Calculations on B1 Be2 F2 Na1 O3 (R32, no. 155) with PBE yield a D_calc of 2.284 g/cm3, an average nearest-neighbor distance ⟨dNN⟩ of 1.593 Å, a unit-cell parameter a of 4.428 Å and a mean Na-site bond distance (CN = 6) of 2.685 Å.
Calculations on ordered BiAsSe1.5Te1.5 (Cm, no. 8) with PET-OMat-S+D3(BJ) (machine-learned potential) yield a lowest optical phonon frequency at Γ (imaginary shown as negative) of 24.69 cm-1.
Calculations on A15 Cr3Ge ((001)-plane biaxial strain: -2%) with PBE yield an average volume per atom of 11.7 A^3/atom.
When C1 Si1 (R3m) is measured, the volume is 10.33 Å³/atom (diffraction). With LDA, we obtain for C1 Si1 (Pmma, no. 51) an average volume per atom of 10.4 A^3/atom.
Calculations on Cd1 O2 Sn1 (P4mm, no. 99) with LDA yield an average volume per atom of 16.1 A^3/atom.
Calculations on C3 Hf5 Sn2 (C2/m, no. 12) (at 3 GPa) with LDA yield an average volume per atom of 15.4 A^3/atom.
With MACE-MPA-0 (machine-learned potential), we obtain for Ca1 Cd2 O4 Zn1 (P3m1, no. 156) a lowest optical phonon frequency at Γ (imaginary shown as negative) of 45.92 cm-1.
With PBE+D3(BJ), we obtain for Bi1 Nb1 Se4 (P-6m2, no. 187) a N(E) within ~0.2 eV of EF of 0.846 states/eV per atom.
With r2SCAN, we obtain for Ni3Pb2S2 (R-3m) (+3% biaxial strain in the (0001) plane) (remark: doubtful) a strain-induced change in total energy of 9.428 meV per atom.
With PET-OMat-S (machine-learned potential), we obtain for O6 Sn1 Sr2 Zr1 (P4/mmm, no. 123) an average volume per atom of 14.2 A^3/atom.
With PBE+D3(BJ), we obtain for ordered Hf0.5Zr0.5SSe (P-3m1, no. 164) (+3% uniaxial strain parallel to [1-100]) a mean ε_trans of -0.518 %.
Calculations on C4 Nb3 Zr3 (P3m1, no. 156) with MACE-MPA-0 (machine-learned potential) yield an average volume per atom of 14.6 A^3/atom.